{"formula": "Ca1 F10 Hg1 In2", "sg": "#2", "xc": "HSE06", "computed smallest direct gap [eV]": 4.611}
{"formula": "K1 Na1 Se1", "sg": "#216", "measured": "K1 Na1 Se1 (Pnma): volume = 28.00 Å³/atom (diffraction)", "xc": "LDA", "volume [Å³ per atom]": 29.9}